r2SCAN+SOC predicts that an Al2HfTa2(101) slab (space group P4/mbm) (10.8 Å film) has a density of states within about 0.2 eV of the Fermi level of 0.634 states/eV per atom.
DFT (r2SCAN) predicts that a neutral Ge-on-Pd antisite defect (Ge_Pd) in GePdPt2 (space group Fmmm) (32-atom cell) has a mean outward shift of the defect site's first shell of neighbours of 0.009 Å and a largest shift of a host atom of 0.192 Å.
BEEF-vdW gives a Ti-on-Sc substitution (Ti_Sc) (site 1 of 2) in GaO3Sc (space group R3) (1 in 8) a net spin moment of the cell of 0.999 μB and a largest spin moment on one atom of 0.722 μB.
DFT (r2SCAN) predicts that a Ge-on-C substitution (Ge_C) (site 2 of 6) in C6Ta3TiV2 (space group P3m1) (1 in 24) (remark: doubtful: the cells may differ in a second way, such as a distortion that only some of them made, so their differences needn't come from the stated change) has a substitution energy of 4.3 eV.
hybrid DFT (HSE06) predicts that Sr8Zn6SF27 (space group P-6) has a theoretical widest gap near the Fermi level of 3.695 eV, a theoretical gap between filled and empty levels of 2.485 eV and a largest spin moment on one atom of 0.617 μB.
DFT (r2SCAN) predicts that a P-on-S substitution (P_S) (next to 3 Ba and 3 Ca) in Ba2CaS3 (space group P-3m1) (1 in 12) has a net spin moment of the cell of 0.998 μB and a largest spin moment on one atom of 0.321 μB.
r2SCAN+rVV10 gives a neutral Al vacancy in La2Ru2Al (space group Immm) (35-atom cell) a density of states within about 0.4 eV of the Fermi level of 0.607 states/eV per atom.
MACE-MPA-0+D3(BJ) (machine-learned potential) gives a 2D slab of S3SeSn2 (space group Cm) (1 layer) a cleavage energy of 0.4 J/m².
r2SCAN+SOC gives a RhSnY2(010) slab (space group P21/m) (3.9 Å film) (remark: doubtful: it includes the strain energy of another functional's geometry) a surface energy of 1.2 J/m².
vdW-DF-cx predicts that a neutral Hf-on-Al antisite defect (Hf_Al) (site 2 of 4) in Al8HfSc3 (space group Cm) (36-atom cell, from the pure elements) (remark: doubtful: it includes the strain energy of another functional's geometry) has a formation energy of 1.7 eV.
DFT (PBEsol) predicts that a Bi-on-Si substitution (Bi_Si) in Ca2Li4MgN6Si2 (space group C2/m) (1 in 4) has a net spin moment of the cell of 1 μB and a largest spin moment on one atom of 0.213 μB.
DFT (PBEsol) gives Al4TeS3 (space group Pm-3m) a volume of 19 Å³ per atom.
DFT (r2SCAN) predicts that MnPd3Pt2 (space group C2) (remark: not the ground state) has a bulk modulus of 195 GPa.
DFT (r2SCAN) gives the (100) surface of Co2AgCu (space group I4/mmm) (8.9 Å film) (remark: doubtful) a density of states within about 0.2 eV of the Fermi level of 0.468 states/eV per atom and a spin polarisation near the Fermi level of -61.28 %.
HISS predicts that the neutral Nb vacancy (V_Nb) (next to 6 Mo, 6 Nb and 2 W) in Mo5Nb5W2 (space group C2/m) (36-atom cell) has a density of states within about 0.4 eV of the Fermi level of 0.525 states/eV per atom.
v2-sregTM predicts that a Lu-on-Ti substitution (Lu_Ti) in O4Sn2Ti (space group P42/mbc) (1 in 4) has a theoretical widest gap near the Fermi level of 1.006 eV and a theoretical gap between filled and empty levels of 0.000 eV. Measurements on O4Sn2Ti (P42/mbc) find an optical gap of 1.5 eV (roughly, the onset of the photovoltage, at an unstated temperature, by surface photovoltage spectroscopy, on a powder).
PET-OMat-S (machine-learned potential) predicts that neutral interstitial Sc (Sc_i) in HfMgO6Sc2 (space group R3) (40-atom cell, from the pure elements) has a formation energy of 2.8 eV.
DFT (PBEsol) gives Ag substituting for K in KCuBi2S4 (space group P21) (1 in 4) a substitution energy of 2.8 eV.
DFT (PBEsol) predicts that Ag2GeTe3 (space group Cm) has a theoretical band gap of 0.0 eV. When Ag2GeTe3 (phase not stated) is measured, the band gap is 0.25 eV (thermal gap, transport).
DFT (r2SCAN) predicts that a Mn-on-Nb substitution (Mn_Nb) in niobium diarsenide (space group C2/m) (1 in 16) (remark: doubtful: the moment doesn't fit the electron count, so bands are partly filled on this k-mesh) has a net spin moment of the cell of 2.481 μB and a largest spin moment on one atom of 3.413 μB.
DFT (LDA) predicts that a (10-11) surface slab of CoPt4 (about 7 Å thick ({733} on the underlying cubic axes)) has a density of states within about 0.2 eV of the Fermi level of 1.601 states/eV per atom, a spin polarisation near the Fermi level of -15.58 % and a largest spin moment on one atom of 1.860 μB.
DFT (LDA) gives a (100) surface slab of ClNiO3Sr2 (about 8 Å thick, with Mn for the outermost Ni) an ionization energy of 3.9 eV.
DFT (PBEsol) predicts that a neutral O vacancy (site 9 of 12) in MoO3 (space group P1) (32-atom cell, Mo-rich) has a formation energy of 0.8 eV.
hybrid DFT (HSE06) predicts that the (10-10) surface of Ba2NF (space group R-3m) (3.4 Å film) (remark: doubtful: it includes the strain energy of another functional's geometry) has a surface energy of 0.6 J/m².